Computed values

crystal  space group  system  theory  remark  result  expt.
SiC  C2  -  DFT (r2SCAN)  -  cell volume per atom 10.7 Å^3/atom  SiC (R3m): volume 10.36 Å³/atom (diffraction)
MnCu2  Pnma  +4.5% uniaxial strain along [100]  SevenNet-0 (machine-learned potential)  doubtful: it relaxed to a cell whose proportions differ from the given one's by over 8%  cell volume per atom 12.8 Å^3/atom  -
VHf10Sb5  I422  -  DFT-PBE  -  magnetization M 0.00 Bohr magnetons per atom  -
YSc3InN5  R3m  -  SevenNet-0 (machine-learned potential)  -  second-order elastic constant C44 80.43 GPa  -